Computed values

HSE06 run on Zr3TiSi4 (space group Cm) finished: volume = 16.8 Å³/atom
LDA run on rutile VO2 (space group P42/mnm) finished: volume = 9.4 Å³/atom; vs measured: volume = 9.77 Å³/atom (diffraction)
r²SCAN run on orthorhombic Pt₃Ta₂ (space group Fmmm) finished: volume = 16.0 Å³/atom
PBEsol run on monoclinic AgPd (space group C2/m) finished: volume = 15.5 Å³/atom
rVV10 run on hexagonal In₂Sb (space group P6₃/mmc) finished: volume = 29.1 Å³/atom
vdW-DF3-opt2 run on tetragonal MgO₂Sr (space group P4/nmm) finished: volume = 13.7 Å³/atom
PET-OMat-S+D3(BJ) (machine-learned potential) run on ZnHg3Se4 (space group Cm) finished: volume = 27.7 Å³/atom
PBEsol run on SnSb2As (space group Pmm2) finished: volume = 26.8 Å³/atom